According to PET-OMat-S (machine-learned potential), HfVMn (space group Imma) (+1% uniaxial strain along [001]) has a volume of 15 Å³/atom.
According to MACE-MPA-0 (machine-learned potential), NaLaMn2O6 (space group #123) (+0.8% uniaxial strain parallel to [110]) (remark: not the ground state) has a volume of 12 Å³/atom.
At the r²SCAN level, Co (space group Fm-3m) shows a volume of 11 Å³/atom. In the lab, it shows a volume of 11.17 Å³/atom (diffraction).
At the PBE level, Si5CGe4 (space group #160) (+2% biaxial strain parallel to (0001)) shows a volume of 20 Å³/atom.
According to PBE, cubic HfO2 (space group #225) has a volume of 11 Å³/atom. In experiments on it, the volume is 11.15 Å³/atom (diffraction).
According to LAK, K2PbBr6 (space group #128) has a volume of 34 Å³/atom.
At the r2SCAN+D3(BJ) level, Y3AlN4 (space group #6) shows a volume of 16 Å³/atom.
According to MACE-MPA-0 (machine-learned potential), fluorite-type Al2Cu (Fm-3m starting geometry) has a volume of 16 Å³/atom. Experimentally, Al2Cu (I4/mcm) has a volume of 14.96 Å³/atom (diffraction).
According to PBEsol, ordered Hf0.25Zr0.75O2 (space group #115) (+1.5% biaxial strain parallel to (001)) has a volume of 11 Å³/atom.
According to revPBE+D3(BJ), In2TeSe (space group R3m) has a volume of 32 Å³/atom.
According to SevenNet-l3i5 (machine-learned potential), Zr2Ta2WRe (space group C2/m) has a volume of 19 Å³/atom.
According to PBE, GeSiO4 (space group C2) has a volume of 16 Å³/atom.
According to SevenNet-l3i5 (machine-learned potential), Mg2TiMnO6 (space group #123) (remark: not the ground state) has a volume of 11 Å³/atom.
According to PBEsol, MoRuSi (space group P-62m) has a volume of 14 Å³/atom.
At the SevenNet-l3i5 (machine-learned potential) level, Sr2PbTiO6 (space group Amm2) shows a volume of 14 Å³/atom.
At the PBE level, Mg5Fe2Ge5 (space group #63) shows a volume of 18 Å³/atom.